FeTaS4 in P-6m2, +1.5% biaxial strain in the (0001) plane
functional: rev-vdW-DF2
lattice constant a: 3.295 Å
lattice constant c: 11.55 Å
density: 5.583 g/cm³
mean distance to the nearest neighbour: 2.387 Å
shortest distance from Ta to its first shell of neighbours: 2.471 Å
longest distance from Ta to its first shell of neighbours: 2.471 Å

fluorite-type LuH2 in Fm-3m, -0.75% biaxial strain in the (110) plane
functional: DFT (PBEsol)
volume: 10.0 Å³ per atom
experiment: unstrained LuH2 (Fm-3m): volume = 10.62 Å³/atom (diffraction)